Within LDA, LiCu2P (P-3m1) is found to have an E_form of -0.32 eV per atom. In experiments on Cu3PSe4 (Pmn21), the band gap is 1.35 eV (optical band gap) and the band gap is 1.4 eV (powder, 295 K, diffuse reflectance). Cu3PSe4 (I-42m) was studied in HSE06+D3, where its calculated smallest direct gap equals 1.40 eV, its calculated band gap including spin-orbit coupling equals 1.25 eV, its crystallographic density D_x equals 5.65 g cm⁻³ and its decomposition energy (negative if stable) equals 7 meV per atom. Within r2SCAN, V2W7N10 (Pmm2) is found to have a bulk modulus B_0 of 327 GPa. Within DD-r2SCANH, calcium oxide (P63/mmc) is found to have a difference between the lowest direct and fundamental band gaps (E_dir − E_g) in DD-r2SCANH of 0.39 eV. A (010) slab of ordered In0.75Ga0.25N (Pmn21) was studied in the study of adsorption in HSE06 (starting from r2SCAN's structures), where its HSE06-calculated sulfur adsorption energy ΔE_S equals -0.52 eV. Within r2SCAN, a (221) slab of δ-NiIn (spin-paired calculation) is found to have a WF of 4.45 eV. Within r2SCAN+rVV10, ordered Ge0.075Si0.925C (Cm) is found to have an atomic volume of 10.4 A^3/atom. Within r2SCAN, TiSi2O6 (C2) is found to have an atomic volume of 14.3 A^3/atom. LuMn2SiN (Cmcm) was studied in r2SCAN, where its shear modulus of elasticity equals 86 GPa and its elastic modulus (E) equals 213 GPa. Within HSE06, BiMg2ScO6 (R3) is found to have a calculated smallest direct gap of 3.51 eV, a crystallographic density D_x of 5.73 g cm⁻³ and a decomposition energy (negative if stable) of 40 meV per atom. Zr5B4As2N2 (P-3m1) was studied in r2SCAN, where its atomic volume equals 13.9 A^3/atom. Within HSE06, SrIr3O6 (C2/m) (remark: the magnetic order is undecided) is found to have a maximum magnetic moment on an individual atom of 0.19 Bohr magnetons, a μ_0M of 0.08 T and a lowest energy among non-FM spin configurations, referenced to FM of 0.0 meV per magnetic atom.